An ultrathin sheet of tetragonal iron telluride (1-layer slab) was studied in rev-vdW-DF2, where its work function equals 4.48 eV. As measured, FeTe (P4/nmm) has a work function of 4.43 eV (film, 10 layers, (001) face, UPS). Within PBE, a neutral Se-on-Te antisite in Ge3SSeTe (space group Cm) (24-atom cell, from the pure elements) (remark: doubtful: it includes the strain energy of another functional's geometry) is found to have a formation energy of -0.58 eV. Within WC, the (110) surface of zinc-blende GaP (space group F-43m) (9.6 Å film) is found to have an electron affinity of 4.45 eV. Measurements on it find an electron affinity of 3.45 eV (single crystal, (110) face, cleaved surface, approximate preliminary value, photoemission). Ge at the Ga position in GaAl5N6 (space group R3) (site fraction 1/4) was studied in LDA, where its net spin moment of the cell equals 0.926 μB and its largest spin moment on one atom equals 0.207 μB. Within LDA, Se at the Cl position in B2 potassium chloride (space group Pm-3m) (site fraction 1/16) (remark: doubtful: differences from other cells or methods may come from unequal k-meshes, smearings or other settings) is found to have a largest spin moment on one atom of 0.845 μB. A (100) slab of NiCu2 (space group Immm) (3.7 Å thin film) was studied in PBEsol, where its surface energy equals 2.19 J/m². Within PBEsol, a (10-10) slab of MgNi2O3 (space group P-3m1) (7.7 Å thin film) (remark: doubtful) is found to have a surface energy of 1.64 J/m². Within PBE, ordered BeSe0.25S0.75 (space group P-43m) is found to have a density of 2.886 g/cm³, a mean distance to the nearest neighbour of 2.136 Å, a lattice constant a of 4.953 Å, a mean distance from Se to its 4 nearest neighbours of 2.204 Å and a mean distance from S to its 4 nearest neighbours of 2.126 Å. Within PET-MAD-S 1.6 (machine-learned potential), a (10-10) slab of ordered Hg0.5Zn0.5Se (space group P63mc) (7.2 Å thin film) is found to have a surface energy of 0.29 J/m². Within PBE, a (11-20) slab of Nb2C (diniobium carbide) (space group P-3m1) (6.3 Å thin film) is found to have a mean distance to the nearest neighbour of 2.111 Å, a distance between the film's outermost nuclei of 4.566 Å and a shortest distance between two atoms of 2.072 Å. Within HSE06, a (001) slab of MgO (magnesium oxide) (4.2 Å thin film) is found to have a calculated band gap of 4.74 eV. Experiment gives bulk MgO (Fm-3m) a band gap of 7.6 eV. rutile-type silica was studied in r²SCAN, where its mean electron effective mass equals 0.44 electron masses. In experiments on SiO2 (amorphous), the electron mass is 0.5 m_e (film, tunnelling effective mass, thermally grown thin oxide, Fowler-Nordheim tunnelling).